DFT results

Calculations on zinc-blende CdSe [F-43m] with PBEsol+D3 yield a volume of 28 Å³/atom. Measurements on CdSe (P63mc) find a volume of 28.05 Å³/atom (diffraction).
With HISS, we obtain for Y3Pt2Zn [P4/mmm, no. 123] a calculated band gap of 0.0 eV.
Calculations on Hf2ZrSnSe8 [P3m1, no. 156] (+1.2% shear strain between [11-20] and [0001]) with PET-OMat-S+D3(BJ) (machine-learned potential) (remark: without LO-TO splitting) yield a top optical phonon of 263 cm-1.
Calculations on YScN2 [P3m1] with PET-OMat-S (machine-learned potential) yield a shear modulus (Hill average) of 127.0 GPa, a Young's modulus (Hill average) of 305.3 GPa, an elastic constant C11 of 340.0 GPa, an elastic constant C12 of 91.70 GPa, an elastic constant C13 of 78.87 GPa and an elastic constant C33 of 356.1 GPa.
Calculations on BeMn3Se4 [R3m, no. 160] with DFT-PBEsol (remark: not the ground state) yield a net moment of 1.8 μB/atom.
With DFT-PBEsol, we obtain for LuWN3 [R3c, no. 161] a bulk modulus of 193 GPa.
Calculations on Ni3In2Sn [P6/mmm, no. 191] with DFT-PBEsol yield an energy of formation of -0.2 eV/atom.
With r2SCAN-L, we obtain for AgSn [P4/nmm, no. 129] (remark: doubtful: it relaxed to a cell whose proportions differ from the given one's by over 8%) a density of states within about 0.2 eV of the Fermi level of 0.395 states/eV per atom and a mean Fermi velocity of 10.72 10⁵ m/s.